Computed values

Crystal; Symmetry; Case; Theory; Remark; Result; measured
triclinic HgCu2Br3I; P1, No. 1; -; r2SCAN; -; volume 29.3 Å³ per atom; -
rhombohedral Al3Ga3InSb7; R3m, No. 160; -; HSEsol; -; calculated band gap 0.57 eV; -
monoclinic ScYRb2Se2S2; P2/m, No. 10; -; vdW-DF2; -; electron effective mass 0.77 electron masses; -
cubic Nb3HfCN3; Pm-3m, No. 221; -; HSE03; -; "density of states within about 0.2 eV of the Fermi level 0.446 states/eV per atom; shear modulus (Hill average) 171.8 GPa; Young's modulus (Hill average) 437.4 GPa; elastic constant C11 627.7 GPa; elastic constant C12 168.6 GPa; elastic constant C44 141.3 GPa"; -
tetragonal TlTa3; P4/mmm, No. 123; at p = 1.5 GPa; HISS; -; lowest optical phonon at the zone centre (negative if imaginary) 116.0 cm⁻¹; -
rhombohedral VAu3SSe3; R3m, No. 160; -; LDA; -; volume 25.3 Å³ per atom; -
cubic SnAlPd; F-43m, No. 216; -; vdW-DF3-opt1; -; calculated band gap 0.00 eV; -
monoclinic P2S3 (diphosphorus trisulfide); P2_1/c, No. 14; -; HSE06+D3(BJ); -; calculated band gap 3.21 eV; -
HfNbN; Pmn21; -; PBEsol; -; calculated band gap 0.00 eV; -
cubic Hf3Ge; Pm-3m, No. 221; -; mBEEF; -; volume 19.0 Å³ per atom; -
cubic Mo4ZrHf; F-43m, No. 216; -; r2SCAN-L; -; volume 18.2 Å³ per atom; -
tetragonal Ga4InP5; I-4m2, No. 119; -; HSE06; -; calculated band gap 2.17 eV; -
trigonal Pt3Ti2ZrSi3; P3m1, No. 156; -2% (0001) biaxial strain; PBEsol0; -; calculated band gap 2.36 eV; -
AgTlTe; Pnma; -; SevenNet-l3i5 (machine-learned potential); -; volume 29.3 Å³ per atom; volume 27.44 Å³/atom (diffraction)
orthorhombic Ru2MoTi3; Cmmm, No. 65; -; revTPSS; -; density of states within about 0.2 eV of the Fermi level 0.771 states/eV per atom; -
cubic WTa3; Fm-3m, No. 225; in the V3W lattice; PBEsol; -; "lowest optical phonon at the zone centre (negative if imaginary) 216.5 cm⁻¹; electron-phonon coupling constant λ 0.441; electrons' mean free path at 300 K 11.65 nm"; -
monoclinic ZnCd4STe4; Cm, No. 8; -; MACE-MPA-0 (machine-learned potential); -; "shear modulus (Hill average) 14.43 GPa; Young's modulus (Hill average) 38.50 GPa; Poisson's ratio (Hill average) 0.334; longitudinal speed of sound in a polycrystal 3.291 km/s; transverse speed of sound in a polycrystal 1.643 km/s; elastic Debye temperature 171.4 K"; -
rhombohedral Ga2Zn2Al2Sr; R-3m, No. 166; in the SrMg2Zn2Ga2 lattice; HSE06; -; calculated band gap 0.00 eV; -
tetragonal Al3Nb2; P4/m, No. 83; -; PBEsol; -; volume 16.1 Å³ per atom; -
trigonal GaInN2; P3m1, No. 156; -; B1WC; -; calculated smallest direct gap 1.467 eV; In0.5Ga0.5N (alloy, wurtzite, P63mc): band gap 1.75 eV (film, 295 K, optical absorption)
tetragonal SnLaNaO4; P4/nmm, No. 129; -; evGW0@r2SCAN; -; calculated smallest direct gap 4.515 eV; -
PdNiGe; P4/nmm; +1.5% uniaxial strain along [110]; PBEsol; -; calculated band gap 0.00 eV; -
orthorhombic InH3 (indium(III) hydride); Immm, No. 71; -; HSE06+D3(BJ); doubtful: it includes the strain energy of another functional's geometry; formation energy 0.43 eV per atom; -
monoclinic ZrO2; P21/c; -1.2% uniaxial strain along [010]; r2SCAN; -; "lowest optical phonon at the zone centre (negative if imaginary) 85.04 cm⁻¹; mean lattice thermal conductivity at 300 K 10.43 W/(m K); mean lattice thermal conductivity at 300 K with a single isotope of each element 10.54 W/(m K)"; unstrained ZrO2 (monoclinic, P21/c): thermal conductivity 7.1 W/(m K) (ceramic, 298 K)
Tl2Pb2S3; C2/m; +1% biaxial strain in the (001) plane; r2SCAN+rVV10; -; lowest optical phonon at the zone centre (negative if imaginary) 37.21 cm⁻¹; -
LaThN2I; P21/m; at 2 GPa; PBEsol; -; calculated smallest direct gap 2.174 eV; -
triclinic ZnMgSi2Sb3P; P1, No. 1; -; HSE06; -; longest distance from Si to its first shell of neighbours 2.599 Å; -
cubic FeSi (iron monosilicide); Pm-3m, No. 221; -2% (110) biaxial strain; r2SCAN; without LO-TO splitting; highest zone-center phonon 402 cm⁻¹; unstrained FeSi (cubic B20, P213): highest zone-centre phonon 454 cm⁻¹ (single crystal, 4 K, far-infrared reflectivity)
tetragonal BSi2P; I-42d, No. 122; -; PET-OMAD-S (machine-learned potential); -; volume 15.0 Å³ per atom; -
tetragonal AlPd5; P4/mmm, No. 123; -; LAK; -; formation energy -0.37 eV per atom; -
orthorhombic Ca2SrSSe2; Immm, No. 71; -; GW (G₀W₀@r2SCAN); -; calculated smallest direct gap 4.462 eV; -
rhombohedral ZnCd3STe3; R3m, No. 160; -; Stillinger-Weber (force field); without LO-TO splitting; highest zone-center phonon 341 cm⁻¹; -